Computed values

formula  symmetry  measured  theory  remark  highest Γ-point phonon frequency [cm⁻¹]
Ba3Sc2O6  I4/mmm  -  HSE06  without LO-TO splitting  645
HfF4  P42/m  -  r²SCAN0  without LO-TO splitting  657
MgZn4Te5  I-4  -  HSEsol  without LO-TO splitting  259
monoclinic SiSeS  P2<sub>1</sub>/c, no. 14  -  r²SCAN+rVV10  without LO-TO splitting  589
B-niobium pentoxide  -  highest zone-centre phonon = 935 cm⁻¹ (B, 298 K)  HSE06  without LO-TO splitting  966
rhombohedral Na<sub>2</sub>Nb<sub>4</sub>O<sub>11</sub>  R-3c, no. 167  -  r²SCANh  without LO-TO splitting  889
orthorhombic Gd<sub>3</sub>ScO<sub>6</sub>  Cmc2<sub>1</sub>, no. 36  -  r²SCAN+rVV10  without LO-TO splitting  645
Mg3HgTe4  P-43m  -  r²SCAN+rVV10  without LO-TO splitting  270
CaHgSi2P4  I-4  -  r²SCANh  without LO-TO splitting  505
orthorhombic SiAs2  Pbam  -  r²SCAN+rVV10  without LO-TO splitting  445
Na2Ge(OH)6  P-3  -  r²SCAN+rVV10  without LO-TO splitting  3663
monoclinic bismuth scandate  C2/c, no. 15  -  r²SCANh  without LO-TO splitting  672
monoclinic calcium pyroniobate  C2/m, no. 12  -  r2SCAN  without LO-TO splitting  879
ZnCoSi2O6  C2/c  -  r²SCAN+U  without LO-TO splitting  1062
KAlTe2  I4/mcm  -  B3LYP  without LO-TO splitting  340
tetragonal zinc antimonite  P4<sub>2</sub>/mbc, no. 135  highest zone-centre phonon = 676 cm⁻¹ (micro-Raman)  HSEsol  without LO-TO splitting  770
antifluorite Mg2Ge  Fm-3m  -  HSE06  without LO-TO splitting  259
Sr12Al14O33  I-4  -  PBE0  without LO-TO splitting  916
hexagonal Mg<sub>2</sub>Ti<sub>3</sub>O<sub>8</sub>  P6<sub>3</sub>mc, no. 186  -  r²SCANh  without LO-TO splitting  749
monoclinic Sr<sub>7</sub>W<sub>4</sub>O<sub>19</sub>  C2/m, no. 12  -  r²SCANh  without LO-TO splitting  906
Ca2Al6O11  Pnnm  -  PBE0  without LO-TO splitting  982
Ag2O3  Fdd2  -  r2SCAN  without LO-TO splitting  578
orthorhombic magnesium metagermanate  Pbca, no. 61  highest zone-centre phonon = 903 cm⁻¹ (powder, micro-Raman spectroscopy)  HSE06  without LO-TO splitting  928
trigonal Sr<sub>4</sub>Ta<sub>2</sub>O<sub>9</sub>  P-3c1, no. 165  -  r²SCANh  without LO-TO splitting  770